Compound & Symmetry & System & Method & Remark & Result & expt. \\
\hline
ilmenite-type ZnGeO$_{3}$ (11$\bar{2}$0) & #148 & 5.0 Å thick film & vdW-DF & - & ionization potential 7.0 eV & - \\
monoclinic NiCoGeSi & #11 & - & DFT-PBEsol & - & lowest optical phonon at the zone centre (negative if imaginary) 122.3 cm⁻¹ & - \\
Bi$_{3}$SbS$_{6}$ & - & 2D slab & DFT-PBE & - & mean distance to the nearest neighbour 2.617 Å; height between the outermost atoms 5.393 Å; lattice constant a 3.997 Å; lattice constant b 10.65 Å; mean distance from Sb to its 3 nearest neighbours 2.625 Å; mean distance from Bi to its 3 nearest neighbours 2.678 Å & - \\
ZnCl2 & I-42d & (110) surface, 8.3 Å film & HSE06@PBE & - & calculated band gap 5.2 eV & - \\
CsLaS2 & R-3m & neutral Cs vacancy, under +2% of biaxial strain in the (0001) plane (on the ordered crystal's own axes), 28-atom cell & DFT (r2SCAN) & - & net spin moment of the cell 1 μB; largest spin moment on one atom 0.086 μB & - \\
monoclinic ordered Ba$_{0.25}$Sr$_{0.75}$F$_{2}$ & #12 & - & SevenNet-l3i5+D3(BJ) (machine-learned potential) & - & formation energy -4.0 eV per atom & - \\
monoclinic VTaO$_{5}$ (010) & #11 & 3.7 Å thick film & DFT-PBE & - & electron affinity 5.0 eV & - \\
zinc-blende ZnSe & F-43m & (110) surface, 11.8 Å film & DFT-PBE & doubtful: it includes the strain energy of another functional's geometry & surface energy 0.3 J/m² & surface energy 0.6 J/m² ((110) face, fracture energy, fracture experiments) \\
alpha-PbO2-type GeO$_{2}$ & - & - & DFT-PBE & - & formation energy -1.5 eV per atom & GeO2 (P3121): formation enthalpy -550 kJ/mol (298 K, thermochemical tables) \\
hcp Tc (0001) & #194 & 17.6 Å thick film & DFT-PBEsol & - & density of states within about 0.2 eV of the Fermi level 0.837 states/eV per atom & - \\
WS$_{2}$ & - & Te on the S site (TeS) in a sheet, substitution level 1/24 & PW91 & doubtful & electron affinity 3.8 eV & - \\
gamma′-Fe4C & Pm-3m & - & AM05 & - & net magnetic moment 1.6 μB per atom & - \\
Ga2TeSSe & Cc & - & DFT-PBE & - & hole mass (harmonic mean over directions) 0.338 m_e; energy of mixing from Ga2S2Se and Ga2Te2Se in the Cc structure 23.92 meV/atom & - \\
trigonal ordered GaSe$_{0.5}$S$_{0.5}$ & #156 & 2D slab, 2-layer-thick film & PBE+D3(BJ) & doubtful & ionization potential 6.0 eV & - \\
Janus SnSSe & P3m1 & sheet, 5 layers & HSE06@PBE & doubtful & electron affinity 6.0 eV & - \\
cubic FeMn & #221 & Zn on the Mn site (ZnMn), with 12.5% zinc & DFT (LDA) & - & density of states within about 0.4 eV of the Fermi level 1.516 states/eV per atom; spin polarisation near the Fermi level 46.56 %; net spin moment of the cell 19.2 μB; largest spin moment on one atom 1.558 μB & - \\